In2AlNAs2 (Cm, no. 8)
functional: PET-OMAD-S (machine-learned potential)
incompressibility: 76 GPa

ordered Cd0.5Zn0.5S0.75Te0.25 (P3m1, no. 156)
functional: PBE+D3
incompressibility: 57 GPa

CuAu-I ordered InGaAs2 (P-4m2)
functional: PET-OMAD-S+D3(BJ) (machine-learned potential)
incompressibility: 63 GPa

In3AlGa2S3Se3 (Cm, no. 8)
functional: PET-MAD-S 1.6+D3(BJ) (machine-learned potential)
incompressibility: 33 GPa

Y3Si2Cl (P-3m1, no. 164)
functional: PET-OMAD-S (machine-learned potential)
incompressibility: 56 GPa

Sr2TiPbO6 (Fm-3m, no. 225)
functional: SevenNet-0 (machine-learned potential)
incompressibility: 127 GPa

Sn3As4 (P-43m)
functional: PBEsol+D3(BJ)
incompressibility: 48 GPa

Pt (Fm-3m)
functional: DFT (PBEsol)
incompressibility: 290 GPa
observed: bulk modulus = 274.1 GPa (single crystal, 300 K, inelastic X-ray scattering)

α-ZrNI (Pmmn, no. 59)
functional: PBE+D3(BJ)
incompressibility: 40 GPa

MoFe2Al (Fm-3m, no. 225)
functional: DFT (PBE)
remark: not the ground state
incompressibility: 225 GPa

wurtzite AgBr
functional: DFT (PBEsol)
incompressibility: 37 GPa
observed: AgBr (Fm-3m): bulk modulus = 40.7 GPa (298 K, adiabatic)

TlGaPAs (Ima2)
functional: MACE-MPA-0 (machine-learned potential)
incompressibility: 58 GPa

CoAgCu6 (P4/mmm, no. 123)
functional: SevenNet-0 (machine-learned potential)
incompressibility: 126 GPa

pyrite-type TiO2 (Pa-3)
functional: DFT (PBEsol)
incompressibility: 261 GPa
observed: TiO2 (rutile, P42/mnm): bulk modulus = 211.5 GPa (adiabatic)

3C-Ag
functional: DFT (PBEsol)
incompressibility: 119 GPa
observed: bulk modulus = 104 GPa (fcc, 293 K, adiabatic)

In3Al3As2Sb4 (Cm, no. 8)
functional: SevenNet-0 (machine-learned potential)
incompressibility: 45 GPa

Mo (Im-3m, no. 229)
functional: revPBE
incompressibility: 258 GPa
observed: bulk modulus = 261 GPa (bcc)

YSc2In2N5 (Cmcm)
functional: PET-OMAD-S (machine-learned potential)
incompressibility: 178 GPa

ordered In0.5Ga0.5AlO3 (Cm, no. 8)
functional: MACE-MPA-0 (machine-learned potential)
incompressibility: 152 GPa

ilmenite-type ZnGeO3
functional: PET-MAD-S 1.6 (machine-learned potential)
incompressibility: 191 GPa

ordered In0.75Al0.25N (Pm, no. 6)
functional: DFT (PBEsol)
incompressibility: 149 GPa

AgLiCl2 (R-3m, no. 166)
functional: PET-MAD-S 1.6 (machine-learned potential)
incompressibility: 39 GPa

In3AlGaN2Sb3 (Cm, no. 8)
functional: SevenNet-l3i5 (machine-learned potential)
remark: doubtful: it relaxed to a cell whose proportions differ from the given one's by over 8%
incompressibility: 37 GPa

Cu2CdTiTe4 (I-42m, no. 121)
functional: PET-OMat-S (machine-learned potential)
incompressibility: 47 GPa

NbTaC2 (P4/mmm)
functional: DFT (PBE)
incompressibility: 313 GPa

Mg6Zn2CN (P4/mmm, no. 123)
functional: PET-OMat-S (machine-learned potential)
incompressibility: 68 GPa

ordered Ta0.5Nb0.5WSe4 (Pm, no. 6)
functional: PET-OMAD-S (machine-learned potential)
incompressibility: 87 GPa

YScN2 (C2/m)
functional: PET-OMAD-S (machine-learned potential)
incompressibility: 171 GPa

Zr2CN (P4/mmm, no. 123)
functional: DFT-LDA
incompressibility: 266 GPa

1T-PtSSe
functional: PBE+D3(BJ)
incompressibility: 68 GPa

SrReH9 (P6_3/mmc, no. 194)
functional: PET-OMat-S+D3(BJ) (machine-learned potential)
incompressibility: 38 GPa

InGa2As3 (P6_3mc, no. 186)
functional: DFT (PBE)
incompressibility: 55 GPa